{"formula": "CuAg7O4", "sg": "R-3m", "xc": "DFT (PBE)", "average volume per atom [Å³/atom]": 17.8}
{"formula": "ZnSn3O4", "sg": "I4mm", "case": "+2% uniaxial deformation along [001]", "xc": "r2SCAN+D3(BJ)", "average volume per atom [Å³/atom]": 17.0}
{"formula": "GaS (gallium monosulfide)", "sg": "R3m", "xc": "PBE+D3(BJ)", "average volume per atom [Å³/atom]": 21.4, "expt.": "GaS (P63/mmc): volume = 21.57 Å³/atom (diffraction)"}
{"formula": "Nb8Al2C3N3", "sg": "P-3m1", "case": "+0.75% uniaxial deformation along [0001]", "xc": "DFT (PBE)", "average volume per atom [Å³/atom]": 12.9}
{"formula": "Pd6SnGeSi", "sg": "P-6", "xc": "DFT (PBE)", "average volume per atom [Å³/atom]": 15.9}
{"formula": "Pb2SnNb3O9", "sg": "P-3m1", "xc": "DFT (r2SCAN)", "average volume per atom [Å³/atom]": 13.3}
{"formula": "Ir2CoNiSi4", "sg": "Pm", "xc": "DFT (PBE)", "average volume per atom [Å³/atom]": 13.4}
{"formula": "Co2Ni2PbGe", "sg": "P3m1", "case": "at 5 gigapascals", "xc": "PET-MAD-S 1.6 (machine-learned potential)", "average volume per atom [Å³/atom]": 12.8}
{"formula": "Ir3Ni5", "sg": "Cmm2", "xc": "PET-OMat-S (machine-learned potential)", "average volume per atom [Å³/atom]": 12.3}
{"formula": "MgAg2", "sg": "Fd-3m", "xc": "DFT (r2SCAN)", "average volume per atom [Å³/atom]": 19.3}
{"formula": "AlBN2", "sg": "P3m1", "case": "-1.2% uniaxial strain along [0001]", "xc": "DFT (PBEsol)", "average volume per atom [Å³/atom]": 8.2}
{"formula": "Al2TiO5 (dialuminium titanium pentaoxide)", "sg": "Cmc21", "xc": "DFT (PBEsol)", "average volume per atom [Å³/atom]": 10.2}